DFT results

[r2SCAN+rVV10] calcium gallium phosphide Ca3Ga2P4 (space group C2/c, #15), (1 0 -1) slab: valence band maximum below the vacuum level = 4.15 eV
[Eliashberg theory (on r2SCAN's linear response, with PBEsol's spin-orbit correction)] C14 WBe2 (space group P63/mmc, #194): ξ_clean (r²SCAN, incl. spin-orbit coupling correction, if any) = 114 nm, electron–phonon coupling constant times mean square phonon energy = 1229.5 meV², r2SCAN logarithmically averaged phonon energy ħω_log, with the spin-orbit coupling correction if any = 36.7 meV
[r²SCAN] barium calcium rhodium oxide BaCa2RhO5 (space group Immm, #71): cell volume per atom = 13.8 Å3/atom
[HSE06 with spin-orbit coupling] potassium tin oxide K2SnO2 (space group P-1, #2): n-side electron DOS mass = 0.92 m₀, calculated minimum direct gap minus fundamental gap = 0.00 eV
[r2SCAN+rVV10] ordered Sn0.5Ge0.5O2 (space group Cmmm, #65): vertical energy gap from the conduction band edge to the next band up = 4.63 eV, minimum energy spacing between the highest and second-highest valence bands near the band edge = 0.63 eV, mh* along the lightest direction = 1.33 m₀, mh* along the heaviest direction = 1.81 m₀, absolute VBM offset between spin channels = 0.00 eV, separation ΔE between the top valence band and the next lower band at the hole band edge = 0.79 eV
[perturbation theory (r2SCAN)] ScSbS3 (space group Pnma), temperature: 900, bands: hse06, carriers: holes, doping: 19: ε∞ used in AMSET = 8.1
[r2SCAN with the gap of HSE06, with independent particles] Pb2TeO5 (space group C2/c): thin-film extinction coefficient (k) at λ = 532 nm = 0.00, n (film, λ = 532 nm) = 2.37
[G0W0 with spin-orbit coupling] KAlTe2 (space group I4/mcm): calculated VBM–CBM gap = 2.93 eV
[r²SCAN] Ni-Ru-Al compound NiRu3Al4 (space group Pmmm, #47): electron–phonon coupling constant times mean square phonon energy = 167 meV², r2SCAN logarithmically averaged phonon energy ħω_log, with the spin-orbit coupling correction if any = 22.7 meV
[r2SCAN+rVV10] gadolinium aluminum oxide Gd3AlO6 (space group Cmc21, #36): cell volume per atom = 13.5 Å3/atom
[GGA-PBEsol] chalcopyrite silver aluminum ditelluride, temperature: 300, grain: 20: lattice thermal conductivity along the most conductive direction at 300 K from the Boltzmann transport equation with PBEsol = 2.17 W/m-K, κl,avg (300 K, isotopically pure, BTE, PBEsol) = 2.14 W/m-K, PBEsol-BTE ratio of four-phonon to total scattering for heat-transporting modes at T = 300 K = 26.2 %, PBEsol BTE phonon MFP at 50% thermal conductivity accumulation at 300 K = 85.4 nm, a-axis lattice thermal conductivity at 300 K (BTE, PBEsol) = 2.17 W/m-K, κL along b at 300 K (BTE, PBEsol) = 2.17 W/m-K
[Boltzmann equation in r2SCAN] ordered ZnSnAs0.5P1.5 (space group C2, #5): relative coherence contribution to the lattice thermal conductivity at 300 K (BTE, r2SCAN) = 0.26 %, max-to-min anisotropy ratio of the phonon thermal conductivity at 300 K from r²SCAN BTE calculations = 1.11, lowest principal lattice thermal conductivity at 300 K from the phonon Boltzmann equation with r2SCAN force constants = 25.01 W/m-K, mean relative phonon linewidth at 300 K (BTE, r2SCAN) = 0.61 %, average κL at 300 K (BTE, r2SCAN) = 26.22 W/m-K [expt.: ZnSnAs0.5P1.5 (alloy, I-42d): thermal conductivity 2.2 W/(m K) (300 K, flash thermal diffusivity)]